According to r2SCAN, ZnHg₅Se₄Te₂ in P3m1 has a V/N of 30.4 Å³ per atom.
According to PBEsol, Cu₂ZnIn₂Se₂S₃ in Cm has a V/N of 21.7 Å³ per atom.
At the HSE06 level, Ba2V2Se2OF2 in I4/mmm (+1.5% uniaxial strain along [100]) (remark: not the ground state) shows a V/N of 19.6 Å³ per atom.
At the r2SCAN level, BaBi₂Al₂O₇ in R32 (+1.5% (0001) biaxial strain) shows a V/N of 18.1 Å³ per atom.
According to SevenNet-l3i5 (machine-learned potential), ZrNiCuSi2 in I-4m2 (+2.4% uniaxial strain along [100]) has a V/N of 14.3 Å³ per atom.
According to PET-MAD-S 1.6 (machine-learned potential), HfTa₂V₃C₆ in P4mm has a V/N of 10.4 Å³ per atom.
According to MACE-MPA-0 (machine-learned potential), YAlP₂ in P3m1 has a V/N of 25.4 Å³ per atom.
At the rev-vdW-DF2 level, InSnSb in P3m1 (uniaxial strain ε = -1.5% along [0001]) shows a V/N of 29.8 Å³ per atom.
According to r2SCAN, Na₂TaBiO₆ in R3 (+1.6% (0001) biaxial strain) has a V/N of 12.6 Å³ per atom.
According to r2SCAN, ScPd₂Cu in P4/mmm has a V/N of 14.9 Å³ per atom.
At the optB88-vdW level, BaNbNO2 in P4mm shows a V/N of 14.9 Å³ per atom.
According to PBEsol, Ti₃Mo₃Au₂ in R32 has a V/N of 15.7 Å³ per atom.
At the PET-OMat-S (machine-learned potential) level, SnGeSe₄ in C2 (uniaxial strain ε = -3% along [100]) shows a V/N of 31.7 Å³ per atom.
According to PBEsol, Ca₂HfS₄ in I4/mmm has a V/N of 23.7 Å³ per atom.
Experiment gives TiRh3 (Pm-3m) a volume of 13.96 Å³/atom (diffraction). According to MACE-MPA-0 (machine-learned potential), TiRh₃ in P6₃/mmc has a V/N of 14.2 Å³ per atom.
At the HSE06 level, InGa2NAs2 in Imm2 shows a V/N of 20.0 Å³ per atom.